Formula & Space group & Case & Method & Result & measured \\
\hline
PbSi3CGe3 & Amm2 & +1.5% biaxial strain in the (010) plane & HSE12s & volume 19 Å³ per atom & - \\
Ag$_{3}$O & P-31m & - & GGA-PBEsol & volume 15 Å³ per atom & volume 15.16 Å³/atom (diffraction) \\
Sn4HfS4Se6 & P3m1 & - & r²SCAN+D3(BJ) & hole mass (harmonic mean over directions) 0.647 m_e & - \\
Rh2CdHg3 & Cmmm & -3% uniaxial strain along [010] & GGA-PBEsol & density of states within about 0.2 eV of the Fermi level 0.393 states/eV per atom; energy relative to the unstrained cell 4.547 meV/atom; uniaxial stress, positive in tension -2.533 GPa & - \\